Simulation summary

Compound & Space group & observed & Method & Remark & Result \\
\hline
AgFe(SO4)2 & C2/m & - & hybrid DFT (HSE06) & - & maximum absolute local magnetic moment on Fe (atomic-sphere integration) 4.08 μB \\
ErCrTeO6 & P-31c & - & hybrid DFT (HSE06) & 4f moments left out & maximum absolute local magnetic moment on Cr (atomic-sphere integration) 2.45 μB \\
MgMn₂O₈P₂ & Amm2, #38 & - & hybrid DFT (HSE06) & - & maximum absolute local magnetic moment on Mn (atomic-sphere integration) 4.18 μB \\
Sr3Mn2FeO9 & P-3m1 & - & hybrid DFT (HSE06) & - & maximum absolute local magnetic moment on Fe (atomic-sphere integration) 3.92 μB; maximum absolute local magnetic moment on Mn (atomic-sphere integration) 2.64 μB; maximum absolute local magnetic moment on O (atomic-sphere integration) 0.20 μB \\
C₂CuN₂S₂ & P1̄, #2 & ordered moment = 0.3 μB (for Cu, at 1.4 K, by neutron diffraction, on a powder) & hybrid DFT (HSE06) & - & maximum absolute local magnetic moment on Cu (atomic-sphere integration) 0.61 μB \\
LiFeGeO4 & Imma & - & hybrid DFT (HSE06) & - & maximum absolute local magnetic moment on Fe (atomic-sphere integration) 4.05 μB; maximum absolute local magnetic moment on O (atomic-sphere integration) 0.20 μB \\
CHCuN₇ & P2₁2₁2₁, #19 & - & hybrid DFT (HSE06) & - & maximum absolute local magnetic moment on Cu (atomic-sphere integration) 0.69 μB \\
GeMgNiO₄ & Imma, #74 & - & hybrid DFT (HSE06) & - & maximum absolute local magnetic moment on Ni (atomic-sphere integration) 1.70 μB \\
CoNPPa & P4/nmm, #129 & - & hybrid DFT (HSE06) & - & maximum absolute local magnetic moment on Co (atomic-sphere integration) 1.33 μB \\
Co₃O₆Sr & C2/m, #12 & - & hybrid DFT (HSE06) & - & maximum absolute local magnetic moment on Co (atomic-sphere integration) 1.04 μB \\
CrNaO₅P & C2/c, #15 & - & hybrid DFT (HSE06) & - & maximum absolute local magnetic moment on Cr (atomic-sphere integration) 1.74 μB; maximum absolute local magnetic moment on O (atomic-sphere integration) 0.20 μB \\
CsAgNiCl6 & P312 & - & hybrid DFT (HSE06) & - & maximum absolute local magnetic moment on Ni (atomic-sphere integration) 1.69 μB; maximum absolute local magnetic moment on Ag (atomic-sphere integration) 0.63 μB; maximum absolute local magnetic moment on Cl (atomic-sphere integration) 0.23 μB \\
MgSe₄Ti₂ & C2/m, #12 & - & hybrid DFT (HSE06) & - & maximum absolute local magnetic moment on Ti (atomic-sphere integration) 0.83 μB \\
Cl₂FFe & Pnna, #52 & - & hybrid DFT (HSE06) & - & maximum absolute local magnetic moment on Fe (atomic-sphere integration) 3.97 μB; maximum absolute local magnetic moment on Cl (atomic-sphere integration) 0.21 μB \\
CoF₉Ni₂Tl₃ & P3̄m1, #164 & - & hybrid DFT (HSE06) & - & maximum absolute local magnetic moment on Co (atomic-sphere integration) 2.66 μB; maximum absolute local magnetic moment on Ni (atomic-sphere integration) 1.76 μB \\
Fr2TlCoF6 & Immm & - & hybrid DFT (HSE06) & - & maximum absolute local magnetic moment on Co (atomic-sphere integration) 3.20 μB; maximum absolute local magnetic moment on F (atomic-sphere integration) 0.10 μB \\
C18H20CuN6O14 & P-1 & - & hybrid DFT (HSE06) & - & maximum absolute local magnetic moment on Cu (atomic-sphere integration) 0.76 μB \\
Br₆CeKNa₂ & R3, #146 & - & hybrid DFT (HSE06) & - & maximum absolute local magnetic moment on Ce (atomic-sphere integration) 0.99 μB \\
HfNbTe₄ & P3̄m1, #164 & - & hybrid DFT (HSE06) & - & maximum absolute local magnetic moment on Nb (atomic-sphere integration) 0.62 μB \\
C8H4CuN2O4 & Pnma & - & hybrid DFT (HSE06) & - & maximum absolute local magnetic moment on Cu (atomic-sphere integration) 0.72 μB \\
GeNiOPo & P4/nmm, #129 & - & hybrid DFT (HSE06) & - & maximum absolute local magnetic moment on Ni (atomic-sphere integration) 0.48 μB \\
Sr2Ca2Mn3TiO12 & Pm & - & hybrid DFT (HSE06) & - & maximum absolute local magnetic moment on Mn (atomic-sphere integration) 2.56 μB \\
ClOV & Pmmn, #59 & ordered moment = 1.3 μB (for V, 2 K, neutron powder diffraction) & hybrid DFT (HSE06) & - & maximum absolute local magnetic moment on V (atomic-sphere integration) 1.52 μB \\
Cs4MoF7 & C2/m & - & hybrid DFT (HSE06) & - & maximum absolute local magnetic moment on Mo (atomic-sphere integration) 1.72 μB \\
F₈InTi₂ & Immm, #71 & - & hybrid DFT (HSE06) & - & maximum absolute local magnetic moment on Ti (atomic-sphere integration) 0.34 μB \\
CrO₄V & Imma, #74 & CrO4V (CrO4V type, Cmcm): ordered moment = 2.1 μB (for Cr, neutron diffraction) & hybrid DFT (HSE06) & - & maximum absolute local magnetic moment on Cr (atomic-sphere integration) 2.41 μB \\
CrO₆V₂ & P4₂/mnm, #136 & - & hybrid DFT (HSE06) & - & maximum absolute local magnetic moment on Cr (atomic-sphere integration) 2.36 μB; maximum absolute local magnetic moment on V (atomic-sphere integration) 0.60 μB; maximum absolute local magnetic moment on O (atomic-sphere integration) 0.12 μB \\
NaAlVF6 & P-31c & - & hybrid DFT (HSE06) & - & maximum absolute local magnetic moment on V (atomic-sphere integration) 2.29 μB \\
Te₄Ti₃ & P6₃/m, #176 & - & hybrid DFT (HSE06) & - & maximum absolute local magnetic moment on Ti (atomic-sphere integration) 1.05 μB \\
RbFeOsO6 & P312 & - & hybrid DFT (HSE06) & - & maximum absolute local magnetic moment on Fe (atomic-sphere integration) 3.98 μB \\
Mn₂O₇Rh₂ & Fd3̄m, #227 & - & hybrid DFT (HSE06) & - & maximum absolute local magnetic moment on Mn (atomic-sphere integration) 3.97 μB; maximum absolute local magnetic moment on Rh (atomic-sphere integration) 0.63 μB; maximum absolute local magnetic moment on O (atomic-sphere integration) 0.20 μB \\
C₁₂H₁₈MnO₁₄S₂ & P1̄, #2 & - & hybrid DFT (HSE06) & - & maximum absolute local magnetic moment on Mn (atomic-sphere integration) 4.24 μB \\